DFT results

hexagonal WCu$_5$ [P$\bar{6}$2m], using the WRu$_5$ cell parameters; HSE; computed band gap 0.00 eV
tetragonal ordered Ba$_{0.5}$Ca$_{1.5}$Zn [P4mm], using the BaSr$_3$Zn$_2$ cell parameters; GGA-PBEsol; computed band gap 0.00 eV
Sr2NiCuP2 [P-6m2]; HISS; computed band gap 0.00 eV
trigonal Y$_2$S$_3$ [P$\bar{3}$m1]; HSE; computed band gap 2.58 eV; vs measured: Y2S3 (monoclinic, P21/m): band gap = 2.58 eV
Sr2TiGeO6 [Fm-3m]; HSE; computed band gap 4.46 eV
tetragonal BaLaS$_2$F [P4/nmm], +0.5% (100) biaxial strain; HSE; computed band gap 1.32 eV
rhombohedral ScCsC2S6 [R-3, No. 148]; TASK; computed band gap 1.61 eV
monoclinic In$_2$O$_3$ [C2/m]; GGA-PBEsol; computed band gap 0.57 eV; vs measured: In2O3 (Ia-3): band gap = 2.61 eV
trigonal PdIn$_2$SnBi [P3m1]; revTPSS; computed band gap 0.00 eV
monoclinic PbSb$_2$O$_6$ [C2/m], using the PbV$_2$O$_6$ cell parameters; GW (G0W0@r2SCAN); computed band gap 2.28 eV; vs measured: unstrained PbSb2O6 (P-31m): band gap = 3.54 eV (powder, UV-vis diffuse reflectance)
orthorhombic Li$_2$ZnCl$_2$Br$_2$ [Cmmm]; HSE; computed band gap 4.61 eV
MgZrIrGa [F-43m]; DD-RSH-CAM; computed band gap 1.15 eV